1. CH6N4O4 (P2_1/c, No. 14), 6 GPa: HSE06+D3 volume 7.4 Å³ per atom; vs observed: CH6N4O4 (P21/c) at ambient pressure: volume = 9.09 Å³/atom (296 K, diffraction)
2. Sn4Cu2La3 (C2/m, No. 12), -2% isotropic strain within the (100) plane: PET-OMAD-S (machine-learned potential) volume 25.4 Å³ per atom
3. AlAgO2 (I-42d, No. 122): MACE-MPA-0 (machine-learned potential) volume 13.2 Å³ per atom; vs observed: AlAgO2 (P63/mmc): volume = 11.09 Å³/atom (diffraction)
4. SnTa2S4Te2 (P3m1, No. 156): rev-vdW-DF2 volume 22.8 Å³ per atom
5. VSnS4 (P-3m1, No. 164): DFT-LDA volume 18.8 Å³ per atom
6. MgTe (P6_3/mmc, No. 194), 4 GPa: r2SCAN meta-GGA volume 29.2 Å³ per atom; vs observed: MgTe (P63mc) at ambient pressure: volume = 32.42 Å³/atom (diffraction)
7. alpha-V2Mg2O7 (P2_1/c, No. 14), uniaxial strain ∥ [010]: -3%: DFT (PBEsol) volume 11.6 Å³ per atom; vs observed: unstrained V2Mg2O7 (P21/c): volume = 11.74 Å³/atom (diffraction)
8. Y4Hf2As5P (Cm), -1.2% uniaxial strain along [010]: MACE-MPA-0 (machine-learned potential) volume 22.3 Å³ per atom
9. SnAg3 (P6_3/mmc, No. 194), +0.8% isotropic strain within the (10-10) plane: PET-OMat-S (machine-learned potential) volume 19.5 Å³ per atom; vs observed: unstrained SnAg3 (Pmmn): volume = 18.49 Å³/atom (diffraction)
10. Ba2IrO6 (Fm-3m), +3% biaxial strain in the (110) plane: r2SCAN meta-GGA volume 15.7 Å³ per atom
11. Hg2Cd2MgS5 (R3m, No. 160): PET-OMat-S (machine-learned potential) volume 25.8 Å³ per atom
12. CuGe4Se3Te2 (I4mm, No. 107), 3 GPa: DFT (PBEsol) volume 21.1 Å³ per atom